Computed values

compound & symmetry & system & functional & remark & ionization energy [eV] & measured \\
\hline
NbGaF$_{6}$ & - & (001) film, slab thickness of about 13 Å, indexed in the ordered cell, F atoms nearest the surface replaced with Cl & DFT-PBEsol & - & 7.25 & - \\
trigonal MgYAlGe$_{2}$(11$\bar{2}$0) surface & P3m1, #156 & slab thickness = 6.4 Å & r2SCAN+SOC & - & 4.25 & - \\
PrAlH6 & R-3m & (11-20) surface, 9.4 Å film & DFT-HSE06 & - & 6.03 & - \\
rhombohedral Ga$_{2}$AlBAs$_{4}$(11$\bar{2}$0) surface & R3m, #160 & slab thickness = 7.7 Å & r2SCAN+D4 & - & 5.31 & - \\
monoclinic TlZnCl$_{3}$(001) surface & C2/m, #12 & slab thickness = 19.4 Å & DFT-HSE06 & doubtful: the cell may not be fully relaxed & 7.80 & - \\
Si$_{2}$Te & - & sheet & TASK & - & 4.05 & - \\
CuSiAsS & R3m & (11-20) surface, 9.4 Å film & DFT-PBEsol & - & 5.11 & - \\
NiTa2O6 & P42/mnm & (100) surface, 9.5 Å film & r2SCAN+rVV10 & - & 7.47 & - \\
orthorhombic CuHgSI(100) surface & Pna2$_{1}$, #33 & slab thickness = 10.6 Å & SCAN+rVV10 & - & 5.31 & - \\
Mg2Cd3S3Se2 & Imm2 & (100) surface, 8.3 Å film & HISS & - & 6.79 & - \\
Lu$_{2}$ZrO$_{5}$ & - & (001) film, slab thickness of about 11 Å, indexed in the ordered cell, Lu atoms nearest the surface replaced with Sc & DFT-r2SCAN & - & 5.34 & - \\
hexagonal Li$_{3}$As(0001) surface & P6$_{3}$/mmc, #194 & slab thickness = 11.7 Å & rev-vdW-DF2 & - & 3.14 & - \\
trigonal In$_{2}$S(10$\bar{1}$0) surface & P31m, #157 & slab thickness = 22.8 Å & BEEF-vdW & - & 3.74 & - \\
trigonal CaMg$_{5}$As$_{4}$(11$\bar{2}$0) surface & P$\bar{3}$m1, #164 & slab thickness = 4.3 Å & DFT-r2SCAN & - & 4.65 & - \\
Sr3Co2O4Cl2 & - & (101) film, about 8 Å thick & DFT-HSE06 & - & 4.48 & - \\
RbAlPH & P63mc & (11-20) surface, 9.9 Å film & r2SCAN+rVV10 & - & 3.55 & - \\
Li$_{2}$NiO$_{2}$ & - & (0001) film, film thickness ~10 Å & DFT-HSE06 & - & 4.00 & - \\
Ge2Bi2Se5 & Cm & (010) surface, 5.7 Å film & DFT-HSE06 & - & 5.04 & - \\
cubic RhAsS(001) surface & P2$_{1}$3, #198 & slab thickness = 14.4 Å & DFT-PBEsol & - & 5.04 & - \\
rhombohedral InBiTe$_{2}$(11$\bar{2}$0) surface & R3m, #160 & slab thickness = 8.8 Å & r2SCAN+SOC & - & 4.57 & - \\
rhombohedral YAgSSe(10$\bar{1}$1) surface & R$\bar{3}$m, #166 & slab thickness = 11.2 Å & r2SCAN+D3(BJ) & - & 5.42 & - \\
Tl2CdGeS4 & I-42m & (100) surface, 3.8 Å film & DFT-r2SCAN & - & 5.87 & - \\
trigonal InAlAsSb(11$\bar{2}$0) surface & P3m1, #156 & slab thickness = 10.8 Å & DFT-r2SCAN & - & 5.03 & - \\
trigonal PtSnMoS$_{6}$ & P312, #149 & sheet, N = 2 layers & rVV10 & doubtful: the cells may differ in a second way, such as a distortion that only some of them made, so their differences needn't come from the stated change & 5.95 & - \\
ordered NiSe$_{0.5}$S$_{1.5}$ & - & sheet & DFT-r2SCAN & - & 5.70 & - \\
rhombohedral KGdS$_{2}$(11$\bar{2}$0) surface & R$\bar{3}$m, #166 & slab thickness = 6.1 Å & DFT-r2SCAN & - & 4.33 & - \\
In3Ga2PSb4 & Imm2 & (100) surface, 8.8 Å film & DFT-PBEsol & - & 4.55 & - \\
YCuSb2 & P4/nmm & (100) surface, 4.3 Å film & DFT-HSE06 & - & 4.78 & - \\
Cu2MoSe4 & P-42m & sheet, 2 layers & DFT-HSE06 & - & 5.85 & - \\
orthorhombic Mg$_{2}$GeO$_{4}$(010) surface & Pbam, #55 & slab thickness = 13.5 Å & DFT-r2SCAN & - & 6.72 & - \\
trigonal SrCu$_{2}$Se$_{2}$(11$\bar{2}$0) surface & P$\bar{3}$m1, #164 & slab thickness = 10.3 Å & rev-vdW-DF2 & - & 3.87 & - \\
Ge2SSe & Pmc21 & sheet, 4 layers & DFT (LDA) & doubtful & 4.55 & Ge2SSe (alloy, Pnma): ionisation energy 5.6 eV (XPS) \\